First-principles data

## Br2ICl [C2/m], ε_biax = -1.5% in the (001) plane
r2SCAN+D3(BJ) results
cell volume per atom: 32.6 Å^3/atom

## Nb3Si5As [C2]
r2SCAN+SOC results
cell volume per atom: 14.8 Å^3/atom

## Al2CS [P-4m2]
SCAN results
cell volume per atom: 15.2 Å^3/atom

## Y3SeS2 [P-3m1]
optB88-vdW results
cell volume per atom: 22.0 Å^3/atom

## KBaHgSb [F-43m]
PBEsol results
cell volume per atom: 34.1 Å^3/atom

## Hf4Cr [I4/m], under an applied pressure of 6 GPa
HSE06 results
cell volume per atom: 19.5 Å^3/atom

## antiperovskite Mg3NSb, ε_biax = -1.6% in the (001) plane
LAK results
cell volume per atom: 16.1 Å^3/atom

## wurtzite GaP, ε_biax = +1% in the (11-20) plane
GFN1-xTB (tight binding) results
cell volume per atom: 22.9 Å^3/atom
experiment: unstrained GaP (F-43m): volume 20.24 Å³/atom (diffraction)